Calculated properties

monoclinic SnSiO4 (P2, #3), +2% biaxial strain in the (001) plane by HSE03 -> calculated smallest direct gap 4.292 eV
rhombohedral YGaN2 (R-3m, #166) by GW (G0W0 from PBE) -> calculated smallest direct gap 2.433 eV
CuAsSe2 (R3m) by PBEsol -> calculated smallest direct gap 0.719 eV
tetragonal NaLaZr2O6 (I-42m, #121) by PBE -> calculated smallest direct gap 3.744 eV
NaCsGeCl6 (F-43m), -0.8% biaxial strain in the (110) plane by vdW-DF-cx -> calculated smallest direct gap 1.453 eV
rhombohedral InAlS3 (R-3c, #167) by PBE -> calculated smallest direct gap 1.056 eV
monoclinic Sc2InAl3Mg3O12 (Cm, #8) by B3LYP -> calculated smallest direct gap 5.915 eV
trigonal GaAlSb2 (P3m1, #156), +0.5% uniaxial strain along [1-100] by LDA (remark: doubtful: the gap is so narrow that the bands may be crossed or inverted) -> calculated smallest direct gap 0.130 eV
tetragonal LaAgTa2O7 (I-4m2, #119) by HSE06 -> calculated smallest direct gap 2.644 eV
ZrO2 (Pca21) by GW (G0W0 from PBE) -> calculated smallest direct gap 5.498 eV [measured: ZrO2 (monoclinic, P21/c): smallest direct gap = 5.3 eV (electron energy loss spectroscopy)]
cubic GeTe (Fm-3m, #225) by GW (G0W0 from PBEsol) -> calculated smallest direct gap 0.381 eV
hexagonal MgY2Te4 (P-6m2, #187), +1% biaxial strain in the (0001) plane by r2SCAN -> calculated smallest direct gap 1.392 eV